First-principles data

With r²SCAN+rVV10, we obtain for Tl2GeS4 (No. 14) a density of 5.42 g/cm³, an energy above competing phases of 29 meV/atom and a cohesive energy of 3.41 eV/atom.

With DFT (r2SCAN), we obtain for the (111) surface of Na2BeF4 (sodium tetrafluoroberyllate) (No. 40) a surface energy of 0.46 J/m².

With r²SCAN+rVV10, we obtain for 3C-silicon carbide (No. 216) (temperature: 300) a lattice thermal conductivity along c at 300 K by the Boltzmann equation in r2SCAN of 501.21 W/(m K). As measured, SiC (F-43m) has a thermal conductivity of 4.9 W/(cm K) (β).

Calculations on Sc6O5N (No. 123) with DFT (r2SCAN) yield a bulk modulus of 195 GPa.

With DFT (r2SCAN), we obtain for Mg2VO3 (No. 164) (temperature: 300) (remark: without scattering by spins) a lattice thermal conductivity in its best direction at 300 K by the Boltzmann equation in r2SCAN of 29.61 W/(m K), a mean lattice thermal conductivity with one isotope of each element at 300 K by the Boltzmann equation in r2SCAN of 30.05 W/(m K), a lattice thermal conductivity along a at 300 K by the Boltzmann equation in r2SCAN of 29.61 W/(m K), a lattice thermal conductivity along b at 300 K by the Boltzmann equation in r2SCAN of 29.61 W/(m K) and a lattice thermal conductivity along c at 300 K by the Boltzmann equation in r2SCAN of 24.14 W/(m K).

Calculations on β-chromium(III) phosphate with r²SCAN+U yield a volume of 10.3 Å³ per atom. As measured, CrPO4 (Imma) has a volume of 11.74 Å³/atom (diffraction).

Calculations on PbBi6O12 (No. 2) with Boltzmann equation in r²SCAN yield a share of the lattice thermal conductivity that is tunnelling between modes at 300 K by the Boltzmann equation in r2SCAN of 48.47 %, a ratio of the best direction's lattice thermal conductivity to the worst's at 300 K by the Boltzmann equation in r2SCAN of 1.46, a lattice thermal conductivity in its worst direction at 300 K by the Boltzmann equation in r2SCAN of 0.94 W/(m K), a mean width of the phonons, as a share of their frequency, at 300 K by the Boltzmann equation in r2SCAN of 6.36 % and a mean lattice thermal conductivity in r2SCAN at 300 K of 1.21 W/(m K).

With DFT (r2SCAN), we obtain for MgNi2Ge (Fm-3m) a net magnetic moment of 0.00 μB per atom.

With DFT (r2SCAN), we obtain for trirutile-type magnesium tantalate a static dielectric constant of 31.3. Measurements on it find a static permittivity of 28 (powder, microwave dielectric measurement).

With hybrid DFT (HSE06), we obtain for Sn3As3P (No. 199) a calculated band gap of 1.17 eV.

With r²SCAN with the coupling to phonons, we obtain for NiAs-type aluminum phosphide (No. 194) a Sommerfeld coefficient γ in r2SCAN, with any correction for spin-orbit coupling of 0.52 mJ/(mol K²).

With Boltzmann equation in the hybrid HSE06, we obtain for CuTaO3 (No. 167) (temperature: 300) a mean lattice thermal conductivity at 300 K by the Boltzmann equation in HSE06 of 5.34 W/(m K), a lattice thermal conductivity in its worst direction at 300 K by the Boltzmann equation in HSE06 of 5.00 W/(m K), a ratio of the best direction's lattice thermal conductivity to the worst's at 300 K by the Boltzmann equation in HSE06 of 1.20, a mean width of the phonons, as a share of their frequency, at 300 K by the Boltzmann equation in HSE06 of 4.43 % and a share of the lattice thermal conductivity that is tunnelling between modes at 300 K by the Boltzmann equation in HSE06 of 11.42 %.